Formula & Space group & System & Method & Remark & Result & experiment \\
\hline
Zn$_3$CdTeSe$_3$ & Pm, no. 6 & - & hybrid DFT (HSE06) & - & ω$_{max}$(Γ) of the simulation cell 212.1 cm-1; formation energy referenced to the Pmm2 phases of CdZn$_3$Se$_4$ and CdZn$_3$Te$_4$ 15.20 meV per atom & - \\
MnP-type platinum monogermanide & - & - & hybrid DFT (HSE06) & - & E$_f$ -0.6 eV per atom & formation enthalpy = -91 kJ/mol (by direct synthesis calorimetry) \\
CdHg2Zn3Se6 & P3m1 & - & hybrid DFT (HSE06) & - & theoretical VBM–CBM gap 0.7 eV & - \\
Ni2CuAl3 & P-3m1 & on the lattice of Pd2CuAl3 & hybrid DFT (HSE06) & - & theoretical VBM–CBM gap 0.0 eV & - \\
Mg$_3$Ca & Fm$\bar{3}$m, no. 225 & - & PET-OMAD-S (machine-learned potential) & - & E$_f$ -0.1 eV per atom & - \\
Ra2YSbO6 & Immm & on the lattice of Ra2YBiO6 & DFT (PBEsol) & - & lowest optical phonon frequency at Γ (imaginary shown as negative) 75.25 cm-1; average high-frequency dielectric constant 4.456; n$_{avg}$ (long-wavelength limit, mean over directions) 2.111 & - \\
TiNbSi & Fmmm, no. 69 & - & r2SCAN+SOC & - & average DOS within approximately ±0.2 eV of the Fermi level 0.658 states/eV per atom & - \\
Zn$_3$Cu$_2$Pt & P4/mmm, no. 123 & - & PET-MAD-S 1.6 (machine-learned potential) & - & incompressibility 126 GPa & - \\
Sn$_2$CdCaO$_6$ & Imm2, no. 44 & - & DFT (PBEsol) & - & Debye temperature Θ$_D$ from the average sound velocity 477.9 K & - \\
Zn$_2$Ti$_3$Hf & P$\bar{3}$m1, no. 164 & - & MACE-MPA-0 (machine-learned potential) & without LO-TO splitting & top zone-centre optical mode 214 cm-1 & - \\
AuMoTi$_2$ & Fm$\bar{3}$m, no. 225 & - & DFT (r2SCAN) & - & lowest optical phonon frequency at Γ (imaginary shown as negative) 161.0 cm-1 & - \\
InGeGaTe3 & I4mm & - & DFT (r2SCAN) & - & mean atomic volume 28 Å³ per atom & - \\
BeZr & Cmcm & - & DFT (r2SCAN) & - & mean atomic volume 16 Å³ per atom & - \\
ZnRh$_5$ & P4/mmm, no. 123 & - & hybrid DFT (HSE06) & - & theoretical VBM–CBM gap 0.0 eV & - \\
ZrSe & P63/mmc & - & DFT (PBEsol) & - & bulk resistivity × MFP, c direction 22.47 10⁻¹⁶ Ω m²; ΔE relative to P$\bar{6}$m2 62.69 meV per atom & - \\
Sn$_2$Zn & C2/m, no. 12 & - & DFT (PBEsol) & - & mean atomic volume 23 Å³ per atom & - \\